DFT results

tetragonal hafnium titanate (space group I4_1md, tetragonal), at 15 GPa by DFT-r2SCAN → lattice constant a 6.515 Å, lattice constant c 6.097 Å, density 7.451 g/cm³, mean distance to the nearest neighbour 1.940 Å, mean distance from the Ti site to its 6 nearest neighbours 1.942 Å [experimental value: HfTiO4 (Pbcn) at ambient pressure: density 7.21 g/cm³]
HfN (space group P63/mmc) by DFT-r2SCAN → lattice constant a 3.134 Å, lattice constant c 5.411 Å, density 13.89 g/cm³, mean distance to the nearest neighbour 2.259 Å [experimental value: HfN (cubic, Fm-3m): density 13.8 g/cm³ (298 K)]
orthorhombic Ti3SrBa2O9 (space group Pmm2, orthorhombic) by DFT-PBE → lattice constant a 3.974 Å, lattice constant b 11.92 Å, lattice constant c 4.147 Å, density 5.491 g/cm³, mean distance to the nearest neighbour 2.082 Å
In6PNAs4 (space group Pmm2), -2.4% biaxial strain in the (001) plane by DFT-PBEsol → lattice constant a 4.042 Å, lattice constant b 12.26 Å, lattice constant c 5.977 Å, density 5.796 g/cm³, mean distance to the nearest neighbour 2.435 Å, shortest distance from As to its first shell of neighbours 2.588 Å
ZrPtSi2 (space group Pmc21) by DFT-PBEsol → lattice constant a 3.049 Å, lattice constant b 6.920 Å, lattice constant c 6.140 Å, density 8.778 g/cm³, mean distance to the nearest neighbour 2.548 Å, shortest distance from Si to its first shell of neighbours 2.456 Å
polar orthorhombic zirconium dioxide, (001) biaxial strain, ε = -2% by DFT-r2SCAN → lattice constant a 5.180 Å, lattice constant b 4.974 Å, lattice constant c 5.169 Å, density 6.146 g/cm³, mean distance to the nearest neighbour 2.055 Å, shortest distance from O to its first shell of neighbours 2.022 Å [experimental value: ZrO2 (Pca21): a = 5.26, b = 5.068, c = 5.077 Å (diffraction, on the paper's own axes); unstrained ZrO2 (monoclinic baddeleyite, P21/c): density 5850 kg/m³, or 5.85 g/cm³ (298 K)]
ZnHgCl4, 2D slab, uniaxial strain ε_yy = +1.5%, y in-plane and ⊥ shortest lattice vector by DFT-PBE → lattice constant a 3.769 Å, lattice constant b 6.650 Å, mean distance to the nearest neighbour 2.537 Å, height between the outermost atoms 2.880 Å, shortest distance from Zn to its first shell of neighbours 2.478 Å, longest distance from Zn to its first shell of neighbours 2.541 Å
rhombohedral Mg2AsBr (space group R3m, rhombohedral) by PBE+D3(BJ) → lattice constant a 4.365 Å, lattice constant c 20.30 Å, density 3.027 g/cm³, mean distance to the nearest neighbour 2.552 Å
orthorhombic NbTiSi2 (space group Pmmm, orthorhombic), ε_[010] = +1.5%, uniaxial by DFT (LDA) → lattice constant a 3.489 Å, lattice constant b 3.796 Å, lattice constant c 4.406 Å, density 5.604 g/cm³, mean distance to the nearest neighbour 2.578 Å, shortest distance from Nb to its first shell of neighbours 2.578 Å
hexagonal Fe3Hf2Ge (space group P6_3/mmc, hexagonal) by DFT-PBE → lattice constant a 4.986 Å, lattice constant c 8.088 Å
mohite (dicopper tin trisulfide) by DFT-r2SCAN → lattice constant a 6.642 Å, lattice constant b 11.50 Å, lattice constant c 6.664 Å, density 4.739 g/cm³, mean distance to the nearest neighbour 2.313 Å, β of the conventional cell 109.7 ° [experimental value: a = 6.653, b = 11.537, c = 6.665 Å (single crystal, single-crystal X-ray diffraction, on the paper's own axes), density 4.708 g/cm³ (monoclinic, X-ray density)]
monoclinic ZrHf3C2N2 (space group Pm, monoclinic), ε_[001] = +0.5%, uniaxial by DFT-PBEsol → lattice constant a 5.589 Å, lattice constant b 3.228 Å, lattice constant c 5.623 Å, density 11.79 g/cm³, mean distance to the nearest neighbour 2.274 Å, shortest distance from N to its first shell of neighbours 2.272 Å
monoclinic CoFe3B4 (space group Pm, monoclinic), ε_[001] = +1%, uniaxial by DFT-r2SCAN → lattice constant a 3.978 Å, lattice constant b 2.929 Å, lattice constant c 5.494 Å, density 6.998 g/cm³, mean distance to the nearest neighbour 1.954 Å, shortest distance from Fe to its first shell of neighbours 2.098 Å
tetragonal sodium lanthanum titanate (space group P4/mmm, tetragonal), ε_[110] = -1.6%, uniaxial by DFT-PBEsol → lattice constant a 3.828 Å, lattice constant c 7.829 Å, density 5.119 g/cm³, mean distance to the nearest neighbour 2.070 Å, shortest distance from Na to its first shell of neighbours 2.679 Å, longest distance from Na to its first shell of neighbours 2.839 Å
hexagonal MoWS2Te2 (space group P-6m2, hexagonal), ε_[0001] = +0.5%, uniaxial by PBE+D3(BJ) → lattice constant a 3.315 Å, lattice constant c 12.93 Å, density 8.084 g/cm³, mean distance to the nearest neighbour 2.572 Å, shortest distance from W to its first shell of neighbours 2.703 Å, longest distance from W to its first shell of neighbours 2.703 Å
orthorhombic AlCu3Ag4 (space group Pmm2, orthorhombic), (100) biaxial strain, ε = +2% by DFT-r2SCAN → lattice constant a 2.793 Å, lattice constant b 9.029 Å, lattice constant c 4.814 Å, density 8.879 g/cm³, mean distance to the nearest neighbour 2.665 Å, shortest distance from Ag to its first shell of neighbours 2.690 Å
trigonal AlMoTiC (space group P-3m1, trigonal) by DFT-PBEsol → lattice constant a 3.021 Å, lattice constant c 13.45 Å, density 5.714 g/cm³, mean distance to the nearest neighbour 2.261 Å, shortest distance from Ti to its first shell of neighbours 2.087 Å, longest distance from Ti to its first shell of neighbours 2.087 Å
tetragonal BiLiO2 (space group P4mm, tetragonal) by PBE+D3(BJ) → lattice constant a 3.939 Å, lattice constant c 3.571 Å, density 7.433 g/cm³, mean distance to the nearest neighbour 2.051 Å
Sm3GeNiS7 (space group P63) by DFT-PBE → lattice constant a 10.10 Å, lattice constant c 5.774 Å
trigonal Zn5MgO6 (space group P-3m1, trigonal) by DFT-PBE → lattice constant a 3.058 Å, lattice constant c 14.97 Å, density 6.126 g/cm³, mean distance to the nearest neighbour 2.157 Å, shortest distance from O to its first shell of neighbours 2.128 Å, longest distance from O to its first shell of neighbours 2.176 Å
rhombohedral CrMn6CdO12 (space group R-3, rhombohedral) by PBE+U → lattice constant a 10.57 Å, lattice constant c 6.496 Å
rhombohedral GeSi5N8 (space group R-3m, rhombohedral), at 3 GPa by DFT-PBE → lattice constant a 5.542 Å, lattice constant c 13.64 Å, density 4.464 g/cm³, mean distance to the nearest neighbour 1.821 Å, shortest distance from N to its first shell of neighbours 1.781 Å, longest distance from N to its first shell of neighbours 1.959 Å
orthorhombic Fe4Y2Sr2O11 (space group Cmmm, orthorhombic) by PBE+U → lattice constant a 7.893 Å, lattice constant b 15.45 Å, lattice constant c 3.855 Å
monoclinic NiTl2AsO4 (space group P2_1, monoclinic) by PBE+U → lattice constant a 6.317 Å, lattice constant b 5.330 Å, lattice constant c 9.098 Å, β of the conventional cell 101.6 °